hexagonal TaWNi₆ (space group #187), -0.8% biaxial strain in the (0001) plane by PBEsol -> V/N 11.6 Å3/atom
orthorhombic SnSi₃Ge₄ (space group #38), +1.2% biaxial strain in the (001) plane by r²SCAN -> unit-cell edge length a 4.067 Å, lattice constant b 8.146 Å, lattice constant c 11.28 Å, crystallographic density D_x 4.386 g/cc, mean NN distance 2.437 Å, shortest Ge–neighbor distance in the first coordination shell 2.390 Å
Ti2CuAl (space group P4/mmm), +3.6% shear strain between [001] and [110] by EAM (force field) -> energy relative to the unstrained structure 2.951 meV per atom, shear stress τ 1.631 GPa
tetragonal Ba₂ZrSnO₆ (space group #123) by PBEsol -> V/N 14.3 Å3/atom
trigonal InAl₂As₂Sb (space group #156) by HSEsol -> theoretical minimum direct band gap 1.018 eV
tetragonal YPb₂TaO₆ (space group #123), on the lattice of ScPb2TaO6 by PBE (remark: without LO-TO splitting) -> highest Γ-point phonon frequency 840 1/cm
monoclinic PtCo₂NiB₄ (space group #6), -1% biaxial strain in the (100) plane by PET-OMat-S (machine-learned potential) -> V/N 8.5 Å3/atom
tetragonal SrCo₂ZrO₆ (space group #123) by PBEsol -> theoretical bandgap 0.00 eV
KF (space group Fm-3m) by BLYP -> V/N 20.4 Å3/atom [lab value: volume 19.11 Å³/atom (diffraction)]
cubic silver(I) iodide (space group #216) by PBE+D3(BJ) -> ΔE relative to P63mc 11.92 meV per atom
HfZr3Se8 (space group P-3m1), -0.8% biaxial strain in the (0001) plane by GFN1-xTB (tight binding) (remark: doubtful: it relaxed to a cell whose proportions differ from the given one's by over 8%) -> energy relative to the unstrained structure 0.934 meV per atom, mean in-plane stress σ_∥ (positive = tensile) -0.784 GPa
orthorhombic TiTaSiGe (space group #47), +1% uniaxial strain along [100] by AM05 -> electronic DOS in a window of about ±0.2 eV centered on the Fermi energy 0.493 states/eV per atom